{"formula": "MnFePdNi", "sg": "Cmmm", "case": "at 1.5 GPa", "xc": "LDA", "unit-cell parameter a [angstrom]": 7.168, "b lattice parameter [angstrom]": 10.03, "lattice parameter c [angstrom]": 2.530, "crystallographic density Dx [g cm⁻³]": 10.07, "mean nearest-neighbour distance [angstrom]": 2.334, "average Pd-site bond length (12 nearest neighbors) [angstrom]": 2.580}
{"formula": "Ti₅Nb₅Ge₆", "sg": "Amm2", "case": "+1.2% strain applied along the [100] axis", "xc": "GGA-PBEsol", "unit-cell parameter a [angstrom]": 5.325, "b lattice parameter [angstrom]": 13.09, "lattice parameter c [angstrom]": 7.596, "crystallographic density Dx [g cm⁻³]": 7.148, "mean nearest-neighbour distance [angstrom]": 2.586, "shortest Ge nearest-neighbour distance [angstrom]": 2.550}
{"formula": "Li6PBi", "sg": "P-6m2", "case": "+1.5% biaxial strain in the (0001) plane", "xc": "GGA-PBE", "unit-cell parameter a [angstrom]": 4.611, "lattice parameter c [angstrom]": 8.059, "crystallographic density Dx [g cm⁻³]": 3.151, "mean nearest-neighbour distance [angstrom]": 2.580, "shortest P nearest-neighbour distance [angstrom]": 2.565, "distance from phosphorus to the furthest atom in its first coordination sphere [angstrom]": 2.937}
{"formula": "Mg₃ZnO₄", "sg": "Cmmm", "xc": "GGA-PBE", "unit-cell parameter a [angstrom]": 6.035, "b lattice parameter [angstrom]": 8.539, "lattice parameter c [angstrom]": 3.023, "crystallographic density Dx [g cm⁻³]": 4.313, "mean nearest-neighbour distance [angstrom]": 2.122, "shortest Zn nearest-neighbour distance [angstrom]": 2.161}
{"formula": "ZrO₂", "sg": "P4₂/nmc", "case": "(001) plane strained biaxially by +2.4%", "xc": "GGA-PBEsol", "unit-cell parameter a [angstrom]": 3.671, "lattice parameter c [angstrom]": 5.132, "crystallographic density Dx [g cm⁻³]": 5.917, "mean nearest-neighbour distance [angstrom]": 2.096, "shortest O nearest-neighbour distance [angstrom]": 2.096, "distance from oxygen to the furthest atom in its first coordination sphere [angstrom]": 2.096, "expt.": "unstrained ZrO2 (P42/nmc): a = 3.592, c = 5.179 Å (diffraction); unstrained ZrO2 (tetragonal, P42/nmc): density 6.1 g/cm³"}
{"formula": "MgGeO₃", "sg": "R32", "xc": "GGA-PBE", "unit-cell parameter a [angstrom]": 5.061, "lattice parameter c [angstrom]": 13.51, "crystallographic density Dx [g cm⁻³]": 4.817, "mean nearest-neighbour distance [angstrom]": 1.953, "shortest Mg nearest-neighbour distance [angstrom]": 1.996, "distance from magnesium to the furthest atom in its first coordination sphere [angstrom]": 2.201, "expt.": "MgGeO3 (ilmenite, R-3): density 4.97 g/cm³"}
{"formula": "Ti₂Te₃", "sg": "P3̄1c", "xc": "r²SCAN", "unit-cell parameter a [angstrom]": 6.797, "lattice parameter c [angstrom]": 12.68, "crystallographic density Dx [g cm⁻³]": 6.269, "mean nearest-neighbour distance [angstrom]": 2.780, "shortest Ti nearest-neighbour distance [angstrom]": 2.779, "distance from titanium to the furthest atom in its first coordination sphere [angstrom]": 3.043}
{"formula": "BaLaTi2O6", "sg": "Fm-3m", "xc": "LDA", "unit-cell parameter a [angstrom]": 7.806, "crystallographic density Dx [g cm⁻³]": 6.536, "mean nearest-neighbour distance [angstrom]": 2.113, "shortest La nearest-neighbour distance [angstrom]": 2.760, "distance from lanthanum to the furthest atom in its first coordination sphere [angstrom]": 2.760}
{"formula": "AlInGa₄As₆", "sg": "Cm", "case": "(001) plane strained biaxially by +1.2%", "xc": "GGA-PBEsol", "unit-cell parameter a [angstrom]": 7.105, "b lattice parameter [angstrom]": 12.31, "lattice parameter c [angstrom]": 6.993, "crystallographic density Dx [g cm⁻³]": 5.026, "mean nearest-neighbour distance [angstrom]": 2.471, "shortest Al nearest-neighbour distance [angstrom]": 2.451}
{"formula": "In5P3As2", "sg": "R3m", "xc": "GGA-PBEsol", "unit-cell parameter a [angstrom]": 4.216, "lattice parameter c [angstrom]": 51.65, "crystallographic density Dx [g cm⁻³]": 5.118, "mean nearest-neighbour distance [angstrom]": 2.564, "shortest P nearest-neighbour distance [angstrom]": 2.546, "distance from phosphorus to the furthest atom in its first coordination sphere [angstrom]": 2.567}
{"formula": "AgCu₃O₂", "sg": "R3̄m", "xc": "GGA-PBEsol", "unit-cell parameter a [angstrom]": 5.604, "crystallographic density Dx [g cm⁻³]": 6.642, "mean nearest-neighbour distance [angstrom]": 1.887, "shortest Ag nearest-neighbour distance [angstrom]": 2.192, "distance from silver to the furthest atom in its first coordination sphere [angstrom]": 2.192}
{"formula": "In2PSb", "sg": "R3m", "case": "at 3 GPa", "xc": "GGA-PBEsol", "unit-cell parameter a [angstrom]": 4.290, "lattice parameter c [angstrom]": 21.18, "crystallographic density Dx [g cm⁻³]": 5.642, "mean nearest-neighbour distance [angstrom]": 2.572, "shortest In nearest-neighbour distance [angstrom]": 2.503, "distance from indium to the furthest atom in its first coordination sphere [angstrom]": 2.759}
{"formula": "ScNbO4", "sg": "P-4m2", "case": "at 5 GPa", "xc": "GGA-PBE", "unit-cell parameter a [angstrom]": 3.488, "lattice parameter c [angstrom]": 5.170, "crystallographic density Dx [g cm⁻³]": 5.329, "mean nearest-neighbour distance [angstrom]": 2.007, "shortest Sc nearest-neighbour distance [angstrom]": 2.043, "distance from scandium to the furthest atom in its first coordination sphere [angstrom]": 2.043}
{"formula": "Ge₃SiO₈", "sg": "P2/m", "xc": "r²SCAN", "unit-cell parameter a [angstrom]": 4.354, "b lattice parameter [angstrom]": 2.827, "lattice parameter c [angstrom]": 8.727, "crystallographic density Dx [g cm⁻³]": 5.782, "mean nearest-neighbour distance [angstrom]": 1.835, "conventional unit-cell parameter β [degrees]": 90.36}
{"formula": "In₆AlN₃Sb₄", "sg": "Cm", "case": "under an applied pressure of 0.5 GPa", "xc": "GGA-PBEsol", "unit-cell parameter a [angstrom]": 6.942, "b lattice parameter [angstrom]": 4.003, "lattice parameter c [angstrom]": 24.62, "crystallographic density Dx [g cm⁻³]": 6.070, "mean nearest-neighbour distance [angstrom]": 2.393, "average N-site bond length (4 nearest neighbors) [angstrom]": 2.306}
{"formula": "NaLiTaNbO₆", "sg": "R3", "case": "(0001) plane strained biaxially by +1.2%", "xc": "GGA-PBE", "unit-cell parameter a [angstrom]": 5.453, "lattice parameter c [angstrom]": 13.85, "crystallographic density Dx [g cm⁻³]": 5.584, "mean nearest-neighbour distance [angstrom]": 1.989, "shortest Li nearest-neighbour distance [angstrom]": 2.228, "distance from lithium to the furthest atom in its first coordination sphere [angstrom]": 2.311}
{"formula": "PbCaTi₂O₆", "sg": "P4/mmm", "case": "under an applied pressure of 3 GPa", "xc": "GGA-PBEsol", "unit-cell parameter a [angstrom]": 3.859, "lattice parameter c [angstrom]": 7.727, "crystallographic density Dx [g cm⁻³]": 6.336, "mean nearest-neighbour distance [angstrom]": 2.077, "shortest Ti nearest-neighbour distance [angstrom]": 1.893, "distance from titanium to the furthest atom in its first coordination sphere [angstrom]": 1.970}
{"formula": "rutile TiO₂", "xc": "GGA-PBEsol", "unit-cell parameter a [angstrom]": 4.594, "lattice parameter c [angstrom]": 2.943, "crystallographic density Dx [g cm⁻³]": 4.271, "mean nearest-neighbour distance [angstrom]": 1.944, "smallest separation between any titanium atom and another atom [angstrom]": 1.944, "expt.": "a = 4.584, c = 2.953 Å (rutile), density 4.3 g/cm³ (rutile, specific gravity)"}
{"formula": "TiVGe₄", "sg": "F222", "xc": "r²SCAN", "unit-cell parameter a [angstrom]": 4.925, "b lattice parameter [angstrom]": 8.507, "lattice parameter c [angstrom]": 8.659, "crystallographic density Dx [g cm⁻³]": 7.128, "mean nearest-neighbour distance [angstrom]": 2.588, "shortest V nearest-neighbour distance [angstrom]": 2.593}
{"formula": "BN", "sg": "Fmm2", "case": "-2.4% strain applied along the [100] axis", "xc": "rev-vdW-DF2", "unit-cell parameter a [angstrom]": 2.452, "b lattice parameter [angstrom]": 6.579, "lattice parameter c [angstrom]": 4.368, "crystallographic density Dx [g cm⁻³]": 2.339, "mean nearest-neighbour distance [angstrom]": 1.430, "shortest N nearest-neighbour distance [angstrom]": 1.430, "expt.": "unstrained BN (zinc blende (c-BN), F-43m): density 3.47 g/cm³"}
{"formula": "Ti₈C₅", "sg": "R3̄m", "xc": "r²SCAN", "unit-cell parameter a [angstrom]": 6.128, "lattice parameter c [angstrom]": 14.86, "crystallographic density Dx [g cm⁻³]": 4.566, "mean nearest-neighbour distance [angstrom]": 2.114, "shortest C nearest-neighbour distance [angstrom]": 2.104, "distance from carbon to the furthest atom in its first coordination sphere [angstrom]": 2.164, "expt.": "a = 6.115, c = 14.9 Å (trigonal ordered)"}
{"formula": "YCrGe₃", "sg": "P6₃/mmc", "case": "ISPIN = 1", "xc": "GGA-PBEsol", "unit-cell parameter a [angstrom]": 6.040, "lattice parameter c [angstrom]": 5.438, "crystallographic density Dx [g cm⁻³]": 6.936, "mean nearest-neighbour distance [angstrom]": 2.555}
{"formula": "Cu", "sg": "I4/mmm", "xc": "GGA-PBEsol", "unit-cell parameter a [angstrom]": 2.920, "lattice parameter c [angstrom]": 2.696, "crystallographic density Dx [g cm⁻³]": 9.181, "mean nearest-neighbour distance [angstrom]": 2.466, "expt.": "Cu (Fm-3m): density 8960 kg/m³, or 8.96 g/cm³ (at STP)"}
{"formula": "hexagonal ZnTe", "sg": "P6₃mc", "case": "(0001) plane strained biaxially by -1.5%", "xc": "GGA-PBEsol", "unit-cell parameter a [angstrom]": 4.217, "lattice parameter c [angstrom]": 7.105, "crystallographic density Dx [g cm⁻³]": 5.858, "mean nearest-neighbour distance [angstrom]": 2.605, "shortest Te nearest-neighbour distance [angstrom]": 2.605, "distance from tellurium to the furthest atom in its first coordination sphere [angstrom]": 2.625, "expt.": "unstrained ZnTe (cubic, F-43m): density 5.636 g/cm³ (single crystal, 298 K); unstrained ZnTe (hexagonal high-temperature form, P63mc): a = 4.31, c = 7.09 Å (high-temperature form, above 430 C)"}